formula & space group & case & functional & remark & result & lab value \\
\hline
Ni5CrO8 & R-3m & - & r²SCAN & - & largest spin moment on one atom 2.660 μB & - \\
GaAl3N4 & P-43m & at 8 GPa & PBEsol+D3 & - & volume 10.3 Å³/atom & - \\
Ti3C2 MXene & P63/mmc & - & GGA-PBEsol & doubtful & density of states within about 0.2 eV of the Fermi level 0.283 states/eV per atom & - \\
CdHg3Te4 & P-4m2 & - & r2SCAN+D3(BJ)-ATM & - & formation energy -0.26 eV/atom & - \\
ScPbPCl2 & P-6m2 & - & GLLB-SC & - & electron effective mass 1.97 m_e & - \\
TaCrMo2N4 & P-6m2 & - & GGA-PBEsol & - & volume 9.6 Å³/atom & - \\
Sn3Se5S & - & atomically thin sheet, biaxial strain ε∥ = +2% & GGA-PBEsol & - & mean distance to the nearest neighbour 2.675 Å; height between the outermost atoms 3.140 Å; shortest distance from Sn to its first shell of neighbours 2.614 Å; longest distance from Sn to its first shell of neighbours 2.736 Å & - \\
B1 LaTe & - & - & GGA-PBEsol & - & density of states within about 0.2 eV of the Fermi level 0.672 states/eV per atom; mean Fermi velocity 6.604 10⁵ m/s & - \\
MgInAlO4 & R3m & +1% uniaxial strain along [1-100] & SevenNet-0 (machine-learned potential) & without LO-TO splitting & highest zone-center phonon 670 cm-1 & - \\
Mo3Co3Ge2Si & P-6 & - & PET-OMat-S (machine-learned potential) & - & formation energy -0.21 eV/atom & - \\
Mg2AsBr & R3m & - & MACE-MPA-0 (machine-learned potential) & - & lowest optical phonon at the zone centre (negative if imaginary) 50.51 cm⁻¹ & - \\
ordered CdSe0.5Te0.5 & R3m & -2% equibiaxial strain in (0001) & revPBE+D3(BJ) & without LO-TO splitting & highest zone-center phonon 188 cm-1 & - \\
RbCaInP2 & P-4m2 & - & PBEsol+D3(BJ) & - & volume 31.6 Å³/atom & - \\
ordered W0.75Mo0.25 & P2/m & +0.75% [100] uniaxial strain & WC & - & density of states within about 0.2 eV of the Fermi level 0.496 states/eV per atom & - \\
W2MoSi6 & C222 & +1% equibiaxial strain in (001) & GGA-PBE & - & volume 13.8 Å³/atom & - \\
ilmenite-type MgGeO3 & - & +1.5% [11-20] uniaxial strain & r²SCAN & - & electron effective mass 0.36 m_e & - \\
ScB5N6 & P-62m & - & PET-OMAD-S+D3(BJ) (machine-learned potential) & - & volume 9.2 Å³/atom & - \\
CaTe & Pm-3m & - & GGA-PBE & - & energy relative to the rocksalt structure 390.0 meV/atom & - \\
MgLaScO4 & I4mm & on the lattice of MgLaLuO4 & mBJ & - & electron effective mass 1.19 m_e & - \\
Sr2ZrNbO6 & P4/mmm & 6 GPa & SevenNet-l3i5 (machine-learned potential) & - & volume 13.7 Å³/atom & - \\
MgCu2Se2 & P-4m2 & +0.5% [100] uniaxial strain & GGA-PBE & - & computed band gap 0.00 eV & - \\
CoSn2 & I4/mcm & -1.5% equibiaxial strain in (001) & GGA-PBEsol & - & volume 17.4 Å³/atom & unstrained CoSn2 (I4/mcm): volume = 18.42 Å³/atom (diffraction) \\
LuNaSSe & I41md & - & PET-MAD-S 1.6 (machine-learned potential) & - & elastic constant C44 32.36 GPa; Poisson's ratio (Hill average) 0.207; longitudinal speed of sound in a polycrystal 4.304 km/s; transverse speed of sound in a polycrystal 2.616 km/s; elastic Debye temperature 305.2 K & - \\
RbV2O5 & Pmmn & - & r²SCAN & doubtful & electron effective mass 6.32 m_e & - \\